| Compound | Symmetry | System | expt. | Functional | Remark | Result |
|---|---|---|---|---|---|---|
| CdI2 | - | sheet | - | LDA | - | ionization potential (IP) 6.35 eV |
| TaSiC2 | P3m1 | - | - | r2SCAN | - | mean atomic volume 12.2 A^3/atom |
| CeOSe | F-43m | on the lattice of CeOS | - | PBEsol | - | calculated band gap 1.11 eV |
| chalcopyrite ZnSiAs2 | I-42d | - | - | PBE | - | directional harmonic mean hole mass ⟨1/mh*⟩⁻¹ 0.135 m_0 |
| wurtzite zinc sulphide | - | +1% biaxial strain in the (0001) plane | unstrained ZnS (F-43m): highest zone-centre phonon = 277 cm⁻¹ (Raman scattering at room temperature) | PBE | without LO-TO splitting | highest-frequency Γ mode without LO–TO splitting 319 cm⁻¹ |
| In3Bi | Fm-3m | - | - | PET-OMat-S (machine-learned potential) | - | mean atomic volume 29.3 A^3/atom |
| TlScF4 | P4/mmm | - | - | PBE0 | - | calculated direct gap Eg,dir 6.673 eV |
| gold(I) chloride | P63/mmc | - | - | PBE | doubtful | cell length a 4.293 Å; c-axis lattice parameter 7.715 Å |